First-principles data

Compound & Symmetry & System & observed & Theory & Remark & Result \\
\hline
SnSiO4 & P-6m2 & - & - & LDA & - & lowest optical phonon at the zone centre (negative if imaginary) -118.2 cm⁻¹ \\
VTaCSi & R3m & at p = 10 GPa & - & WC & - & computed band gap 0.00 eV \\
Hf2Zr2SnS10 & P-3m1 & +1.5% (0001) biaxial strain & - & PBE & - & computed band gap 0.81 eV \\
tantala & Pmmn & - & - & PBE & doubtful: it includes the strain energy of another functional's geometry & energy relative to the I4/mmm structure -111.2 meV/atom \\
Al2PAs & R3m & - & - & PBEsol & - & bulk modulus 79 GPa \\
platinum digermanide & Pnnm & +1% (001) biaxial strain & unstrained PtGe2 (Pnnm): volume 17.39 Å³/atom (diffraction) & r²SCAN & - & volume 17.8 Å³ per atom \\
K2SbNbO6 & Fm-3m & - & - & r²SCAN & - & computed smallest direct gap 2.617 eV \\
Hf3SiO8 & Cmmm & - & - & PBE & - & volume 11.3 Å³ per atom \\